- ScKS2 [R-3m, rhombohedral]: hybrid DFT (HSE06) calculated band gap 2.8 eV
- GaCdAgSe3 [I-42d, tetragonal]: hybrid DFT (HSE06) calculated band gap 1.3 eV
- Al2Zn3Se6 [C2, monoclinic]: hybrid DFT (HSE06) calculated band gap 2.9 eV
- rock salt InTe: r2SCAN+rVV10 calculated band gap 0.0 eV; vs measured: InTe (tetragonal TlSe-type, I4/mcm): band gap = 0.4 eV (77 K, scanning tunnelling spectroscopy)
- TcV8Y7O32 [I-4, tetragonal]: DFT (r2SCAN) calculated band gap 0.9 eV
- M'-fergusonite TaHoO4: DFT (r2SCAN) (remark: 4f levels left out) calculated band gap 4.6 eV
- InAsTe3 [R3m]: hybrid DFT (HSE06) (remark: without spin-orbit coupling) calculated band gap 0.1 eV
- β-AlF3: DD-RSH-CAM calculated band gap 15.6 eV; vs measured: AlF3 (R-3c): band gap = 11.0 eV (approximate value)
- Cu16B15AsSe32 [I-4, tetragonal]: r2SCANh calculated band gap 1.6 eV
- Sn2SrO3 [Pcca, orthorhombic]: hybrid DFT (HSE06) calculated band gap 2.8 eV
- CuRbO2 [Cmcm, orthorhombic]: hybrid DFT (HSE06) calculated band gap 3.0 eV
- Ta2NdO6F [Imma, orthorhombic]: hybrid DFT (HSE06) (remark: 4f levels left out) calculated band gap 4.8 eV